Formula & Symmetry & System & Method & Remark & Conduction-band effective mass [mₑ] & measured \\
\hline
Ca₄Cu₄TeSSe₄ & No. 2 & - & GGA-PBEsol & - & 0.32 & - \\
Sr₂SnPbO₆ & No. 12 & - & GGA-PBEsol & - & 0.41 & - \\
C₂H₆Cl₂SO & No. 4 & - & GGA-PBEsol & doubtful & 3.08 & - \\
La₂GeBr₂ & No. 166 & at the lattice parameters of La₂SnBr₂ & rVV10 & - & 0.47 & - \\
AgC₄N₃ & No. 46 & - & rev-vdW-DF2 & doubtful & 4.03 & - \\
SrSbS₄ & No. 2 & - & DFT-LDA & - & 0.53 & - \\
C₃₄H₅₄Se₂ & No. 2 & - & r²SCAN+D3(BJ) & doubtful: the cell isn't fully relaxed & 6.61 & - \\
Pb₃S₂Te & No. 12 & C2/m atomic arrangement & GGA-PBEsol & doubtful: the gap is so narrow that the bands may be inverted & 0.13 & - \\
Ca2PI & P3m1 & - & DFT-LDA & - & 0.70 & - \\
TlVF₈ & No. 38 & uniaxial ε_[001] = +2%, ε_⊥ = 0 & GGA-PBEsol & - & 0.50 & - \\
Ba₂Sr₂Se₃Te & No. 139 & - & TM & - & 0.39 & - \\
PbCu2O2 & I41/amd & - & GGA-PBEsol & - & 0.34 & - \\
C₆H₃F₃ & No. 15 & - & rVV10 & - & 3.12 & - \\
AgC₂N₃ & No. 63 & ε_[001] = -1%, uniaxial & GGA-PBEsol & - & 0.40 & - \\
Ca6W2N6O & R-3 & at 6 GPa & GGA-PBEsol & - & 1.28 & - \\
21R-SiC & R3m & +2.25% shear strain between [1-100] and [0001] & GGA-PBEsol & - & 0.45 & unstrained SiC (phase not stated): electron mass = 0.6 m_e (mean value) \\
15R-ZnS & R3m & -1.5% uniaxial strain along [0001] & vdW-DF-C09 & - & 0.16 & unstrained ZnS (F-43m): electron mass = 0.2 m_e (infrared cyclotron resonance in pulsed fields) \\
C₁₆H₄F₆P₂S₂ & No. 2 & - & DFT-LDA & - & 3.81 & - \\
BiSbSe₃ & - & atomically thin sheet & r²SCAN+rVV10 & - & 0.13 & - \\
C₈H₆S₂ & No. 14 & - & rVV10 & - & 2.66 & - \\
RbNaBi₂Ti₄O₁₂ & No. 38 & - & r²SCAN & doubtful: two programs disagree under PBEsol & 1.09 & - \\
gamma-TeO₂ & No. 19 & uniaxial ε_[001] = +2%, ε_⊥ = 0 & SG4 & - & 0.60 & - \\
ferroelectric orthorhombic ZrO₂ & - & shear strain of +1.5% between the [010] and [100] directions & mBJ & - & 1.43 & - \\
hexagonal LiO & No. 194 & biaxially strained by -1.5% in the (10-10) plane & r²SCAN & doubtful: two programs disagree under PBEsol & 0.96 & - \\